At the DFT (PBEsol) level, orthorhombic InGa3Al2P6 (C222, #21) shows an atomic volume of 21.0 Å³/atom.

According to optB88-vdW, monoclinic Re3S2SeTe3 (Cm, #8) (under an applied pressure of 6 GPa) has an atomic volume of 20.6 Å³/atom.

At the CAM-B3LYP level, monoclinic Na3AlGa2O6 (C2/m, #12) shows an atomic volume of 9.9 Å³/atom.

At the PBEsol+D3(BJ) level, tetragonal Cu2GaBS4 (I-4, #82) shows an atomic volume of 15.5 Å³/atom.

According to PET-MAD-S 1.6 (machine-learned potential), cubic Sr2AlVO6 (Fm-3m, #225) has an atomic volume of 10.9 Å³/atom.

According to TM, orthorhombic Hf4CN3 (Pmmm, #47) has an atomic volume of 11.7 Å³/atom.

According to DFT (PBEsol), cubic ZrSi (Pm-3m, #221) has an atomic volume of 17.7 Å³/atom. Measurements on ZrSi (Cmcm) find a volume of 17.49 Å³/atom (diffraction).

According to PET-MAD-S 1.6 (machine-learned potential), tetragonal Mg4AlSn (P4/mmm, #123) has an atomic volume of 25.1 Å³/atom.

According to HSE06 hybrid DFT, monoclinic Mg2Sc2MoWO8 (C2/m, #12) (remark: not the ground state) has an atomic volume of 11.7 Å³/atom.

According to PET-OMat-S (machine-learned potential), weberite-type La3TaO7 has an atomic volume of 15.2 Å³/atom.

According to DFT-LDA, Zn3S2Se (R3m) (+4.5% biaxial strain in the (0001) plane) has an atomic volume of 21.2 Å³/atom.

According to CHGNet 0.3.0 (machine-learned potential), cubic Mn2CoIn (F-43m, #216) (-1.5% biaxial strain parallel to (111)) (remark: not the ground state) has an atomic volume of 14.1 Å³/atom.

According to r2SCAN+SOC, Al2Cu3Ge (R-3m) has an atomic volume of 13.7 Å³/atom.

At the r2SCAN+rVV10 level, monoclinic InMoO4F (C2/m, #12) (+1.5% uniaxial strain parallel to [001]) (remark: doubtful: it relaxed to a cell whose proportions differ from the given one's by over 8%) shows an atomic volume of 16.1 Å³/atom.

At the r2SCAN meta-GGA level, Zn3CdSSe2Te (P1) (+0.8% uniaxial strain along [001]) shows an atomic volume of 24.7 Å³/atom.

According to DFT (PBEsol), tetragonal InZnGaAl2 (I4mm, #107) has an atomic volume of 18.8 Å³/atom.